{"formula": "GdCoAl₄", "sg": "Pmma", "xc": "PBE+U", "largest spin moment on one atom [μB]": 6.930}
{"formula": "PbMnF₅", "sg": "C2/c", "xc": "r²SCAN", "largest spin moment on one atom [μB]": 3.750}
{"formula": "K₆MnTe₄", "sg": "P6₃mc", "case": "FM", "xc": "GGA-PBEsol", "largest spin moment on one atom [μB]": 4.148}
{"formula": "chromite (FeCr₂O₄)", "xc": "GGA-PBEsol", "largest spin moment on one atom [μB]": 3.014}
{"formula": "K3Mn2FeO6", "sg": "P-1", "xc": "r²SCAN", "largest spin moment on one atom [μB]": 4.000}
{"formula": "Li₂MnP₂O₈", "sg": "C2/c", "xc": "r²SCAN", "largest spin moment on one atom [μB]": 2.900}
{"formula": "Y₂Mn₂N₃Cl₃", "sg": "P-6m2", "xc": "HSE", "largest spin moment on one atom [μB]": 4.084}
{"formula": "Pb2FeBiO6", "sg": "Fm-3m", "xc": "TPSS", "remark": "not the ground state", "largest spin moment on one atom [μB]": 2.391}
{"formula": "MnPS₃", "sg": "C2/m", "case": "ε_biax = +2% in the (001) plane, all other strains zero", "experimental value": "unstrained MnPS3 (C2/m): ordered moment = 4.43 μB (for Mn, by neutron diffraction)", "xc": "rev-vdW-DF2", "largest spin moment on one atom [μB]": 4.195, "energy relative to the unstrained cell [meV/atom]": 6.080, "mean in-plane stress, positive in tension [GPa]": 2.501}
{"formula": "CaFeSiO₄", "sg": "Pnma", "xc": "PBE+U", "largest spin moment on one atom [μB]": 3.750}
{"formula": "Li₄VH₄", "sg": "I4/m", "xc": "optB88-vdW", "remark": "not the ground state", "largest spin moment on one atom [μB]": 2.345}
{"formula": "NiWO₃F₂", "sg": "Cmcm", "xc": "PBE+U", "largest spin moment on one atom [μB]": 1.840}
{"formula": "KFe₂F₇", "sg": "Cmmm", "xc": "r²SCAN", "largest spin moment on one atom [μB]": 4.250}
{"formula": "Li₆Fe₅CoO₁₂", "sg": "C2/m", "xc": "PBE+U", "largest spin moment on one atom [μB]": 4.280}
{"formula": "Cs₄CdNi₃F₁₂", "sg": "R-3m", "case": "+3.6% isotropic strain within the (0001) plane", "xc": "r²SCAN", "largest spin moment on one atom [μB]": 1.751, "energy relative to the unstrained cell [meV/atom]": 10.53, "mean in-plane stress, positive in tension [GPa]": 2.982}
{"formula": "CsGdW2O8", "sg": "C2/c", "xc": "PBE+U", "largest spin moment on one atom [μB]": 6.840}
{"formula": "LiFeSe2O8", "sg": "C2/m", "xc": "r²SCAN", "largest spin moment on one atom [μB]": 4.170}
{"formula": "AgCrS2", "sg": "R3m", "case": "+0.75% uniaxial strain along [1-100]", "experimental value": "AgCrS2 (R3m): ordered moment = 2.66 μB (for Cr, at 1.5 K, by neutron diffraction, on a powder)", "xc": "GGA-PBEsol", "largest spin moment on one atom [μB]": 2.835, "energy relative to the unstrained cell [meV/atom]": 0.251, "uniaxial stress, positive in tension [GPa]": 0.683}
{"formula": "AgCoV3O8", "sg": "Cm", "xc": "r²SCAN", "largest spin moment on one atom [μB]": 2.620}
{"formula": "Cu2MnGeS4", "sg": "Pmn21", "case": "+1.5% shear strain between [001] and [100]", "experimental value": "unstrained Cu2MnGeS4 (Pmn21): ordered moment = 4.3 μB (for Mn, neutron diffraction)", "xc": "GGA-PBE", "largest spin moment on one atom [μB]": 4.151, "energy relative to the unstrained cell [meV/atom]": 0.312, "shear stress [GPa]": 0.346}
{"formula": "EuIr₂Ga₃", "sg": "Cmcm", "xc": "PBE+U", "largest spin moment on one atom [μB]": 6.730}
{"formula": "KBa₂V₃O₉", "sg": "P-3m1", "xc": "PBE+U", "largest spin moment on one atom [μB]": 0.940}
{"formula": "MnBi₂Te₄", "case": "two-dimensional crystal", "xc": "PBE+U", "largest spin moment on one atom [μB]": 4.498}
{"formula": "Na₂La₂V₃O₁₀", "sg": "I4/mmm", "xc": "PBE+U", "largest spin moment on one atom [μB]": 1.010}